First-principles data

When a free-standing 2D crystal of Pt3Se4Te2 (two layers, turned 180°, Se over Te) is calculated with DFT-r2SCAN (remark: doubtful), the electron work function is 5.40 eV. We ran DFT-r2SCAN on a sheet of GeSe (two layers, turned 180°, Ge over a hollow) (remark: doubtful) and found that its E_vac − E_VBM is 5.74 eV. We ran DFT-PBEsol on AuSn2Sb2 [Aea2] (1 + 1 superlattice) (remark: doubtful: it includes the strain energy of another functional's geometry) and found that its formation energy per atom is -0.01 eV per atom. We ran DFT (LDA) on trigonal CuAgGa2O4 [P3m1, no. 156] (2 + 2 superlattice) and found that its cell volume per atom is 12.1 Å³/atom. When cubic Nb6InPt [Pm-3, no. 200] (1 + 1 superlattice) is calculated with DFT-r2SCAN, the mass per unit volume is 10.06 g/cm3, the mean NN distance is 2.630 Å, the cell length a is 5.232 Å, the average nearest-neighbor distance around Pt (CN = 12) is 2.906 Å and the average nearest-neighbor distance around In (CN = 12) is 2.944 Å. We ran DFT-PBEsol on trigonal Mn3Fe3SnGe [P3m1, no. 156] (2 + 2 superlattice) and found that its max. atomic spin moment ms is 1.836 μB. When monoclinic YHO2 is calculated with DFT-r2SCAN, the average nearest-neighbor distance around Y (CN = 7) is 2.338 Å. When a sheet of WS2 is calculated with DFT (LDA), the calculated minimum direct band gap is 2.013 eV. We ran PBE+D3(BJ) on a free-standing 2D crystal of SbGaSe2S (two layers, parallel, Se over S) and found that its calculated minimum direct band gap is 1.148 eV. When tetragonal CoNiSi2Ge2 [P4/mmm, no. 123] (2 + 2 superlattice) is calculated with PET-OMat-S (machine-learned potential), the bulk modulus is 135 GPa. When orthorhombic CrMoNi6 [Pmm2, no. 25] (1 + 1 superlattice) is calculated with DFT-r2SCAN, the density of electronic states g(E) within roughly 0.4 eV on either side of the Fermi level is 1.000 states/eV per atom, the near-EF spin polarization is 20.45 % and the max. atomic spin moment ms is 2.793 μB. We ran DFT-PBEsol on rhombohedral VTiC2 [R-3m, no. 166] (remark: doubtful: it includes the strain energy of another functional's geometry) and found that its formation energy per atom is -0.78 eV per atom. We ran DFT-PBEsol on AgAu [P4/mmm] (1 + 1 superlattice) and found that its mass per unit volume is 15.10 g/cm3, its mean NN distance is 2.853 Å, its cell length a is 2.853 Å, its c-axis lattice parameter is 4.119 Å, its average nearest-neighbor distance around Au (CN = 12) is 2.873 Å and its average nearest-neighbor distance around Ag (CN = 12) is 2.873 Å. When orthorhombic In2Ga2P2SbAs [Pmm2, no. 25] (2 + 2 superlattice) is calculated with DFT-PBE, the cell volume per atom is 26.6 Å³/atom. When trigonal ordered Mg0.5Cd0.5Se [P3m1, no. 156] is calculated with MACE-MPA-0+D3(BJ) (machine-learned potential), the cell volume per atom is 27.6 Å³/atom. We ran DFT-PBE on tetragonal PdFe2 [I4/mmm, no. 139] and found that its formation energy per atom is 0.02 eV per atom. Experiment gives HfTiO4 (orthorhombic, Pbcn) an optical gap of 3.42 eV (film, as deposited, indirect allowed transition, XPS Hf:Ti 0.48:0.52, optical absorption). We ran TPSS on HfTiO4 [Cmmm] (1 + 1 superlattice) and found that its calculated bandgap energy is 2.43 eV. When Ni2GeAl [P4/mmm] is calculated with DFT (LDA), the density of electronic states g(E) within roughly 0.4 eV on either side of the Fermi level is 0.385 states/eV per atom. When a sheet of BiSbSeTe2 (two layers, parallel, Te over Se) is calculated with PBEsol+D3, the calculated minimum direct band gap is 0.516 eV. When Cd2TeSe [C2/m] is calculated with DFT-PBE (remark: doubtful), the density of electronic states g(E) within roughly 0.4 eV on either side of the Fermi level is 0.205 states/eV per atom. We ran DFT-PBE on A15 Ta3Sb and found that its density of electronic states g(E) within roughly 0.4 eV on either side of the Fermi level is 0.475 states/eV per atom. We ran DFT-PBE on trigonal FeNiSeTe [P3m1, no. 156] (1 + 1 superlattice) and found that its mass per unit volume is 7.619 g/cm3, its mean NN distance is 2.576 Å, its cell length a is 3.853 Å, its c-axis lattice parameter is 5.443 Å, its average nearest-neighbor distance around Fe (CN = 8) is 2.644 Å and its average nearest-neighbor distance around Ni (CN = 8) is 2.630 Å. We ran r2SCAN+D3(BJ) on monoclinic ZrSnSe2S2 [P2/m, no. 10] (2 + 2 superlattice) and found that its cell volume per atom is 24.6 Å³/atom. Experimentally, GaAs0.75Sb0.25 (alloy, F-43m) has a band gap of 1.08 eV (film, 300 K, photoemission). We ran WC on Ga4SbAs3 [P3m1] and found that its calculated bandgap energy is 0.00 eV. We ran DFT (LDA) on a free-standing 2D crystal of SnSiCS (two layers, parallel, Sn over Sn) (remark: doubtful) and found that its EA is 3.61 eV. When Sr2MnWO6 [Fm-3m] is calculated with DFT-r2SCAN, the net spin moment is 0.43 μ_B/atom. We ran DFT-PBEsol on rhombohedral LaYLuAlO6 [R3, no. 146] (2 + 2 superlattice) and found that its formation energy per atom is -3.34 eV per atom. When orthorhombic Fe2CoAg [Pmmm, no. 47] is calculated with DFT-r2SCAN, the calculated bandgap energy is 0.00 eV. When monoclinic CoPdPtNi2 [Pc, no. 7] (2 + 2 superlattice) is calculated with EAM (force field), the modulus of rigidity (Hill average) is 57.57 GPa, the aggregate Young's modulus Y (VRH) is 156.9 GPa, the Poisson's ratio from the Hill-averaged bulk and shear moduli is 0.363, the polycrystalline longitudinal sound velocity is 4.596 km/s, the aggregate shear-wave velocity VS is 2.134 km/s and the ΘD (elastic) is 307.9 K. We ran PET-OMat-S (machine-learned potential) on a free-standing 2D crystal of GaCBr (remark: doubtful: it includes the strain energy of another functional's geometry) and found that its formation energy per atom is 0.02 eV per atom. We ran DFT-PBEsol on orthorhombic RbKNb2O6 [Pma2, no. 28] (2 + 2 superlattice) (remark: doubtful) and found that its orientationally averaged effective hole mass (harmonic average) is 1.609 m₀. Experiment gives Cd0.5Zn0.5S0.5Se0.5 (wurtzite, P63mc) a band gap of 2.45 eV (film, 300 K, optical transmission). We ran DFT-HSE06 on rhombohedral CdZnSSe [R3m, no. 160] and found that its calculated bandgap energy is 1.59 eV.